Simulation summary

γ-InSe (space group R3m) (+1% uniaxial strain along [0001]) was studied in PBE+D3(BJ) (remark: without LO-TO splitting), where its top optical phonon equals 222 cm-1. When unstrained InSe (gamma (layered), R3m) is measured, the highest zone-centre phonon is 227 cm⁻¹ (Raman).

pyrite-type platinum dibismuthide (space group Pa-3, no. 205) was studied in DFT-LDA, where its volume equals 25 Å³/atom. When it is measured, the volume is 25.09 Å³/atom (diffraction).

Within r2SCAN meta-GGA, TaNb3C2N2 (space group I4/mmm, no. 139) (-1.5% biaxial strain in the (001) plane, other dimensions held) is found to have a density of states within about 0.2 eV of the Fermi level of 0.381 states/eV per atom, an energy relative to the unstrained cell of 13.56 meV/atom and a mean in-plane stress, positive in tension of -13.82 GPa.

Within MACE-MPA-0 (machine-learned potential), wurtzite mercury telluride (on the lattice of CdTe) is found to have a shear modulus (Hill average) of 12.94 GPa, a Young's modulus (Hill average) of 34.62 GPa, an elastic constant C11 of 56.40 GPa, an elastic constant C12 of 31.23 GPa, an elastic constant C13 of 22.51 GPa and an elastic constant C33 of 55.99 GPa. Measurements on unstrained HgTe (F-43m) find a shear modulus of 14.7 GPa and a Young's modulus of 39.4 GPa (290 K, Hill average from single-crystal stiffnesses).

CdZn2SSe2 (space group Cm, no. 8) (-0.5% uniaxial strain along [100]) was studied in DFT (PBEsol), where its energy relative to the unstrained cell equals 0.136 meV/atom and its uniaxial stress, positive in tension equals -0.379 GPa.

Within HSE06 hybrid DFT, In3AlAs3Sb (space group Pmm2, no. 25) is found to have a calculated band gap of 0.8 eV.

Within r²SCAN+rVV10, BiMnS3 (space group C2/m, no. 12) (+1.5% biaxial strain in the (010) plane) is found to have a calculated smallest direct gap of 0.930 eV.

Al2NP (space group P-3m1, no. 164) was studied in r2SCAN meta-GGA, where its density of states within about 0.2 eV of the Fermi level equals 0.275 states/eV per atom and its mean Fermi velocity equals 10.45 10⁵ m/s.

3C-silicon carbide was studied in HSE06 hybrid DFT, where its calculated smallest direct gap equals 6.011 eV. When it is measured, the smallest direct gap is 6.0 eV (3C, 298 K).

Tl2CoSiO4 (space group Pc, no. 7) was studied in PBE+U, where its largest spin moment on one atom equals 2.700 μB.

tungsten diphosphide (space group P6_3/mmc, no. 194) was studied in PET-OMAD-S (machine-learned potential), where its lowest optical phonon at the zone centre (negative if imaginary) equals 71.63 cm⁻¹.

Ni2InVO6 (space group R3, no. 146) was studied in r2SCAN meta-GGA, where its net moment equals 0.0 μB/atom.

Within PET-OMat-S (machine-learned potential), Nb2Ti2CN3 (space group Cmmm, no. 65) is found to have a volume of 11 Å³/atom.

AgAl4 (space group I4/mmm, no. 139) was studied in PET-OMat-S (machine-learned potential), where its energy of formation equals 0.0 eV/atom.

Within PET-OMAD-S (machine-learned potential), GeSi2O6 (space group C2) (-1.2% uniaxial strain along [001]) is found to have a volume of 13 Å³/atom.

Within DFT (PBE), CdMgHg2STe3 (space group Amm2) is found to have an energy relative to the Pm order of -1.009 meV/atom.

lithium hydroxide (space group P4/nmm, no. 129) was studied in MACE-MPA-0+D3(BJ) (machine-learned potential), where its shear modulus (Hill average) equals 11.79 GPa, its Young's modulus (Hill average) equals 31.44 GPa and its energy relative to the Cmcm structure equals -53.10 meV/atom.

Within DFT (PBE), Ba2ZrTiO6 (space group P4/mmm, no. 123) is found to have a lattice constant a of 5.823 Å, a lattice constant c of 4.154 Å, a density of 6.009 g/cm³, a mean distance to the nearest neighbour of 2.203 Å and a shortest distance from Ti to another atom of 1.995 Å.

bismuth oxyselenide (space group I4/mmm, no. 139) (+3% uniaxial strain along [001]) was studied in MACE-MPA-0+D3(BJ) (machine-learned potential), where its lowest optical phonon at the zone centre (negative if imaginary) equals 52.74 cm⁻¹.

AgCrVO5 (space group Pmn21) was studied in PBE+U, where its volume equals 13 Å³/atom.

WMoO4 (space group Cm) (at 3 GPa) was studied in rev-vdW-DF2, where its hole mass (harmonic mean over directions) equals 0.429 m_e.

InAu7O4 (space group C2/m, no. 12) was studied in DFT (PBE) (remark: doubtful), where its lattice constant a equals 7.235 Å, its mean distance to the nearest neighbour equals 2.113 Å, its shortest distance from O to its first shell of neighbours equals 2.067 Å and its longest distance from O to its first shell of neighbours equals 2.130 Å.

gamma-triphosphorus pentanitride (-1.2% uniaxial strain along [001]) was studied in optB88-vdW, where its volume equals 9 Å³/atom. Measurements on unstrained P3N5 (Imm2) find a volume of 9.25 Å³/atom (diffraction).

Within MACE-MPA-0 (machine-learned potential), Fe4Co3 (space group R3, no. 146) (at 10 GPa) is found to have a volume of 11 Å³/atom.

B2NP (space group P3m1, no. 156) was studied in GFN1-xTB (tight binding), where its hole mass (harmonic mean over directions) equals 0.366 m_e, its shear modulus (Hill average) equals 174.3 GPa, its Young's modulus (Hill average) equals 412.7 GPa, its elastic constant C11 equals 435.3 GPa and its elastic constant C12 equals 85.16 GPa.

Within PBE+D4, InAl3N4 (space group P3m1, no. 156) (at 2 GPa) is found to have a mean electron mass of 0.27 m_e.

Cd3ZnSe2Te2 (space group P3m1, no. 156) was studied in r2SCAN meta-GGA, where its mean electron mass equals 0.10 m_e.

Within rev-vdW-DF2, TiMoSe2Te2 (space group P-6m2) is found to have a density of 6.586 g/cm³, a mean distance to the nearest neighbour of 2.662 Å, a lattice constant a of 3.455 Å, a lattice constant c of 13.59 Å and a mean distance from the Ti site to its 6 nearest neighbours of 2.749 Å.

Fe4PtNi2 (space group R-3m, no. 166) (on the lattice of Fe4CoNi2) was studied in AM05, where its net moment equals 1.8 μB/atom.

Within DFT (PBEsol), NbVO5 (space group Cm, no. 8) is found to have a calculated smallest direct gap of 1.915 eV.

LiAg2Cd (space group Fm-3m, no. 225) was studied in DFT (PBEsol), where its volume equals 17 Å³/atom.

Within DFT (PBE), B2 TiRh (space group Pm-3m, no. 221) is found to have an energy of formation of -0.7 eV/atom. In the lab, TiRh (phase not stated) shows a formation enthalpy of -143 kJ/mol (calorimetry at 1400 K, high-temperature mixing calorimetry).